DFT results

| Formula | Symmetry | Case | experiment | Theory | Remark | Result |
|---|---|---|---|---|---|---|
| PdPt3Te5Se3 | R3 | - | - | r2SCAN | doubtful: differences from other cells or methods may come from unequal k-meshes, smearings or other settings | polycrystalline shear modulus in the Voigt-Reuss-Hill approximation 27.49 GPa; isotropic Young's modulus in the Voigt–Reuss–Hill (VRH) scheme 75.32 GPa |
| SSb$_2$Sc$_3$(11$\bar{2}$0) surface | P$\bar{3}$m1, #164 | t$_{film}$ = 5.9 Å | - | HISS | doubtful: it includes the strain energy of another functional's geometry | specific surface energy 1.1 J/m^2 |
| O$_4$Sn$_2$Ti | P4$_2$/mbc, #135 | Fe at the Sn position, 1 out of 8 | O4Sn2Ti (P42/mbc): optical gap 1.5 eV (roughly, the onset of the photovoltage, at an unstated temperature, by surface photovoltage spectroscopy, on a powder) | r2SCAN+rVV10 | - | calculated largest energy gap near the Fermi level 0.921 eV; calculated energy of the lowest unoccupied state relative to the highest occupied state 0.921 eV |
| CaLa4Y | P4/mmm | - | - | PBEsol | - | bulk modulus B 27 GPa |